DFT results

AlN (#39) by r2SCAN => E_form -1.48 eV/atom; vs observed: AlN (P63mc): formation enthalpy = -1.65 eV/atom (298 K, Kubaschewski thermochemical tables)